| compound | symmetry | method | result | experimental value |
|---|---|---|---|---|
| rock-salt LaN | Fm-3m, #225 | LAK | longitudinal sound speed cl 5.73 km/s; transverse acoustic velocity 3.23 km/s; Debye temperature 399 K | Debye temperature = 300 K (B1, calorimetric, computed per mole of metal atoms only, low-temperature specific heat) |
| rock-salt EuS | Fm-3m | PBE+D3 | longitudinal sound speed cl 4.23 km/s; transverse acoustic velocity 2.59 km/s; Debye temperature 288 K | Debye temperature = 276 K (NaCl type, from elastic constants) |
| Pt | - | r²SCAN+D4 | longitudinal sound speed cl 4.06 km/s; transverse acoustic velocity 1.58 km/s; Debye temperature 215 K | longitudinal speed of sound = 3.96 km/s (298 K), transverse speed of sound = 1.76 km/s, Debye temperature = 240 K (compiled low-temperature limit) |
| Magnéli phase V4O7 | - | BLYP | longitudinal sound speed cl 8.14 km/s; transverse acoustic velocity 4.29 km/s; Debye temperature 651 K | Debye temperature = 729 K |
| CsCl-type TmCd | Pm-3m | LDA | longitudinal sound speed cl 3.40 km/s; transverse acoustic velocity 1.74 km/s; Debye temperature 199 K | - |
| chalcopyrite CuFeS2 | - | r2SCAN | longitudinal sound speed cl 5.34 km/s; transverse acoustic velocity 2.53 km/s | longitudinal speed of sound = 4.72 km/s (tetragonal chalcopyrite, ceramic, 300 K, ultrasonic 5 MHz transducer), transverse speed of sound = 2.536 km/s (tetragonal chalcopyrite, ceramic, 300 K, ultrasonic 5 MHz transducer) |
| C40 VSi2 | P6422 | vdW-DF-cx | longitudinal sound speed cl 9.03 km/s; transverse acoustic velocity 5.68 km/s; Debye temperature 800 K | longitudinal speed of sound = 8.757 km/s (ultrasonic), transverse speed of sound = 5.535 km/s (ultrasonic), Debye temperature = 665 K (calorimetric, low-temperature specific heat) |
| galena (PbS) | Fm-3m, #225 | r²SCAN+D4 | longitudinal sound speed cl 3.69 km/s; transverse acoustic velocity 2.09 km/s; Debye temperature 225 K | longitudinal speed of sound = 3450 m/s, or 3.45 km/s (300 K, ultrasonic pulse-echo), transverse speed of sound = 1900 m/s (300 K, ultrasonic pulse-echo), Debye temperature = 225 K (NaCl type, calorimetric) |
| cubic Br1 Na1 O3 | P2_13, #198 | SCAN | longitudinal sound speed cl 4.32 km/s; transverse acoustic velocity 2.48 km/s; Debye temperature 335 K | longitudinal speed of sound = 4 km/s (298 K), transverse speed of sound = 2.235 km/s (cubic, single crystal, 298 K, Hill average of single-crystal constants, adiabatic, ultrasonic pulse), Debye temperature = 217 K (from elastic constants, BrO3 counted as one unit) |
| A15 Nb3Au | - | revPBE | longitudinal sound speed cl 4.86 km/s; transverse acoustic velocity 2.35 km/s; Debye temperature 292 K | Debye temperature = 280 K (A15, calorimetric) |
| orthorhombic Ce1 Te3 | Cmcm, #63 | revPBE+D3 | longitudinal sound speed cl 3.48 km/s; transverse acoustic velocity 1.97 km/s; Debye temperature 209 K | - |
| hexagonal Pb1 Se2 Ta1 | P-6m2, #187 | optB88-vdW | longitudinal sound speed cl 3.18 km/s; transverse acoustic velocity 1.56 km/s; Debye temperature 160 K | Debye temperature = 161 K (from the low-temperature heat capacity, on a single crystal) |
| Al | - | r²SCAN+D4 | longitudinal sound speed cl 7.46 km/s; transverse acoustic velocity 4.03 km/s; Debye temperature 534 K | longitudinal speed of sound = 6.42 km/s (298 K), transverse speed of sound = 3.04 km/s (298 K), Debye temperature = 420 K (cubic) |
| tetragonal Ni1 O6 Ta2 | P4_2/mnm, #136 | r2SCAN | longitudinal sound speed cl 6.31 km/s; transverse acoustic velocity 3.35 km/s; Debye temperature 487 K | - |
| 1T-HfTe2 | P-3m1 | r2SCAN | longitudinal sound speed cl 2.36 km/s; transverse acoustic velocity 1.46 km/s; Debye temperature 134 K | - |
| Ba4Cu3Ge20 | Pm-3n | PBE | longitudinal sound speed cl 3.94 km/s; transverse acoustic velocity 2.08 km/s; Debye temperature 241 K | Debye temperature = 283 K (clathrate, X-ray powder diffraction) |
| Fe3Si | Fm-3m | rVV10 | longitudinal sound speed cl 6.76 km/s; transverse acoustic velocity 3.67 km/s; Debye temperature 538 K | Debye temperature = 435 K |
| L12 Cu3Au | Pm-3m, #221 | r2SCAN | longitudinal sound speed cl 4.31 km/s; transverse acoustic velocity 2.04 km/s; Debye temperature 287 K | Debye temperature = 285 K (ordered L1_2, calorimetric) |
| CaF2 | Fm-3m | BEEF-vdW | longitudinal sound speed cl 6.23 km/s; transverse acoustic velocity 3.43 km/s; Debye temperature 462 K | longitudinal speed of sound = 6.68 km/s (fluorite, isotropic polycrystal average), transverse speed of sound = 3.62 km/s (fluorite, isotropic polycrystalline average), Debye temperature = 474 K (fluorite, calorimetric) |
| chalcopyrite CdGeAs2 | - | PBEsol | longitudinal sound speed cl 4.22 km/s; transverse acoustic velocity 2.28 km/s; Debye temperature 257 K | longitudinal speed of sound = 3.78 km/s, Debye temperature = 241 K (calorimetric, specific heat) |
| orthorhombic Lu1 Ni1 Si3 | Cmmm, #65 | r²SCAN+D3 | longitudinal sound speed cl 6.24 km/s; transverse acoustic velocity 3.76 km/s; Debye temperature 496 K | - |
| fcc Pb | - | LDA | longitudinal sound speed cl 2.43 km/s; transverse acoustic velocity 1.05 km/s; Debye temperature 113 K | longitudinal speed of sound = 2.158 km/s (298 K), transverse speed of sound = 700 m/s (rolled), Debye temperature = 86 K (fcc) |
| tetragonal Ba1 Mn2 Sb2 | I4/mmm, #139 | vdW-DF3-opt2 | longitudinal sound speed cl 3.37 km/s; transverse acoustic velocity 1.84 km/s; Debye temperature 205 K | Debye temperature = 202 K (tetragonal ThCr2Si2-type, calorimetric, heat capacity) |
| CsH2PO4 | P21/m | PBE+D3 | longitudinal sound speed cl 3.37 km/s; transverse acoustic velocity 1.77 km/s; Debye temperature 227 K | - |